Computed values

| crystal | symmetry | case | theory | theoretical smallest direct gap [eV] | experiment |
|---|---|---|---|---|---|
| SiO2 | P6_222, hexagonal | biaxial ε∥ = +1%, (0001) plane | HSE06@PBE | 7.595 | unstrained SiO2 (P42/mnm): optical gap 8.75 eV (single crystal, 290 K, optical absorption threshold) |
| C | Fd-3m, cubic | - | GW (G0W0@PBE) | 7.322 | smallest direct gap 7.06 eV (extrapolated to 0 K, by spectroscopic ellipsometry, on type IIa diamond, or 7.14 eV by another analysis of the spectra) |